DFT results

Calculations on NaInSe2 in R-3m with revPBE+D3 yield a lattice constant a of 3.963 Å and a lattice constant c of 20.494 Å. Measurements on it find a = 3.972, c = 20.89 Å (powder, X-ray diffraction).

With r2SCANh, we obtain for cubic nickel chromite (remark: in the listed cell's axes, as a mean over any domains of the calculated Imma structure) an elastic constant C11 of 266 GPa, an elastic constant C12 of 172 GPa, an elastic constant C13 of 172 GPa, an elastic constant C33 of 266 GPa, an elastic constant C44 of 87.2 GPa and an elastic constant C66 of 87.2 GPa. In the lab, it shows a C11 of 252 GPa (spinel), a C12 of 140 GPa (spinel) and a C44 of 83.5 GPa (spinel).

With HSEsol, we obtain for Li2SO4·H2O in P21 a static dielectric constant of 5. When Li2SO4·H2O (P21) is measured, the static permittivity is 5.6 (298 K, epsilon11 component).

With an optimally tuned hybrid with spin-orbit coupling, we obtain for Ba5Ta4O15 in P-3m1 (on the r2SCAN structure) a calculated least direct gap of 5.12 eV.

Calculations on alpha-magnesium hydride in #136 with B3LYP yield a volume of 10 Å³ per atom. Experimentally, it has a volume of 10.27 Å³/atom (diffraction).

With r2SCAN+rVV10, we obtain for LuNi in #62 a lattice constant a of 6.871 Å, a lattice constant b of 4.001 Å and a lattice constant c of 5.282 Å.

With B3LYP, we obtain for iridium disulfide in #62 (structure relaxed at the r²SCAN level) a calculated least direct gap of 1.64 eV. Experimentally, it has an optical gap of 0.9 eV (298 K).

With HSE06 with spin-orbit coupling, we obtain for Ca10Ge16B6O51 in Pba2 (on the r2SCAN structure) a calculated least direct gap of 5.01 eV.

Calculations on HgIn2S4 in Fd-3m (on the r2SCAN structure) with G₀W₀@r2SCAN yield a calculated least direct gap of 1.74 eV. Experimentally, HgIn2S4 (Fd-3m) has a smallest direct gap of 1.75 eV (optical reflection).

With AM05, we obtain for Ti₂GaN MAX phase an isotropic shear modulus of 119 GPa, an isotropic Young's modulus of 291 GPa, an isotropic Poisson's ratio of 0.218, an elastic constant C11 of 326 GPa, an elastic constant C12 of 86.7 GPa and an elastic constant C13 of 105 GPa.

Calculations on cubic cobalt diselenide with GGA-PBE yield a formation energy of -0.3 eV per atom. When it is measured, the formation enthalpy is -105.5 kJ/mol (298.15 K, selected mean of calorimetric and electrochemical cell values).

Calculations on brownmillerite-type Sr₂Co₂O₅ in #46 with vdW-DF3-opt2 yield a bulk modulus of 111 GPa.

With HSE06+D3, we obtain for antifluorite Rb2O in Fm-3m a calculated least direct gap of 3.73 eV.

With vdW-DF2, we obtain for terbium iron garnet in #230 a formation energy of -2.5 eV per atom.

Calculations on vacancy-ordered double perovskite rubidium hexabromotellurate with vdW-DF3-opt2 yield a volume of 34 Å³ per atom.

With HSE06 hybrid DFT, we obtain for NaCl-type strontium oxide (structure relaxed at the r²SCAN level) (remark: on the structure from r²SCAN, of the electrons alone, at long wavelengths) a refractive index of 1.83 and a birefringence of 0.000. When it is measured, the refractive index is 1.88 (rock-salt, at 535 nm).

With r2SCAN+rVV10, we obtain for rock-salt LaS in Fm-3m an isotropic shear modulus of 42.3 GPa, an isotropic Young's modulus of 109 GPa, an isotropic Poisson's ratio of 0.292, an elastic constant C11 of 212 GPa, an elastic constant C12 of 25.9 GPa and an elastic constant C13 of 25.9 GPa.

With r2SCAN+D3, we obtain for RuO2 in Pa-3 a bulk modulus of 269 GPa. In experiments on RuO2 (Pa-3), the bulk modulus is 399 GPa (cubic Pa-3).

With HSE06 hybrid DFT, we obtain for defect stannite HgIn₂Te₄ a calculated least direct gap of 1.21 eV. In experiments on HgIn2Te4 (I-42m), the band gap is 0.9 eV (defect stannite, single crystal, 300 K, direct, E perpendicular to c, electroreflectance).

With DD-r2SCANH with spin-orbit coupling, we obtain for TlTaS₃ in #62 (structure relaxed at the r²SCAN level) a calculated band gap of 1.2 eV. When it is measured, the band gap is 0.78 eV (chain structure of edge-sharing double octahedra, powder, optical measurement).

With B3LYP, we obtain for chalcopyrite lithium gallium telluride (structure from r2SCAN with the rVV10 vdW correction) a calculated least direct gap of 2.91 eV. Measurements on it find a band gap of 2.41 eV.

Calculations on BaAg₂SnS₄ in #23 (structure relaxed at the r²SCAN level) with HSE06 with spin-orbit coupling yield a calculated least direct gap of 1.94 eV.

With r2SCAN+D4, we obtain for C15 ZrZn₂ in #227 a lattice constant a of 7.335 Å. Experimentally, it has a = 7.393 Å.

With r2SCANh, we obtain for MgTe₂O₅ in #60 a static dielectric constant of 14. Experimentally, MgTe2O5 (Pbcn) has a static permittivity of 10.5 (ceramic, at 5.3 GHz).